DFT results

InGa4P5 (space group I-4); GFN1-xTB (tight binding); volume 23 Å³/atom
Sc4AlInN6 (space group Cm); GGA-PBE; volume 11 Å³/atom
magnesium phosphide (space group P-3m1); GGA-PBEsol; volume 19 Å³/atom [lab value: Mg3P2 (Pn-3m): volume 20.75 Å³/atom (diffraction)]
BiSb3Se3Te3 (space group Cm); rev-vdW-DF2; volume 30 Å³/atom
SiGe5N8 (space group I-4); PET-OMat-S (machine-learned potential); volume 11 Å³/atom
Cd4Te3Se (space group P-43m); PET-OMAD-S (machine-learned potential); volume 33 Å³/atom
SnSiO4 (space group P21); SevenNet-l3i5 (machine-learned potential); volume 17 Å³/atom
WGeSi (space group Cmmm); MACE-MPA-0 (machine-learned potential); volume 14 Å³/atom
zinc-blende cadmium selenide; GGA-PBE; volume 30 Å³/atom [lab value: CdSe (P63mc): volume 28.05 Å³/atom (diffraction)]
NbW3Se8 (space group Pmm2); GFN1-xTB (tight binding); volume 18 Å³/atom
In2Ga2As3P (space group Cm); GGA-PBEsol; volume 25 Å³/atom
In3GaAs4 (space group P3m1); GGA-PBE; volume 28 Å³/atom
MnBiInTe4 (space group R3m); PBE+D3(BJ); volume 29 Å³/atom
NaLiCu2O2 (space group Immm); GGA-PBEsol; volume 13 Å³/atom
Li2Ag (space group R3m); MACE-MPA-0 (machine-learned potential); volume 18 Å³/atom
CsCl-type LiHg (space group Pm-3m); MACE-MPA-0 (machine-learned potential); volume 18 Å³/atom [lab value: volume 17.76 Å³/atom (diffraction)]
SnSi3C4 (space group P-43m); r²SCAN; volume 12 Å³/atom
HfZrNbTe6 (space group Cm); r2SCAN+rVV10; volume 29 Å³/atom
WTeMo2O12 (space group I4mm); GGA-PBE; volume 14 Å³/atom
rock-salt scandium nitride; PET-OMat-S (machine-learned potential); volume 12 Å³/atom [lab value: volume 10.94 Å³/atom (diffraction)]
ZrHf2GeO8 (space group Pmm2); r²SCAN; volume 19 Å³/atom
Ni4BiAs3P4 (space group P1); PET-OMat-S (machine-learned potential); volume 16 Å³/atom
KLaZrSnO6 (space group I4/mmm); r2SCAN+D3(BJ)-ATM; volume 14 Å³/atom
SnSi2Ge3 (space group Cmc2_1); PET-MAD-S 1.6 (machine-learned potential); volume 24 Å³/atom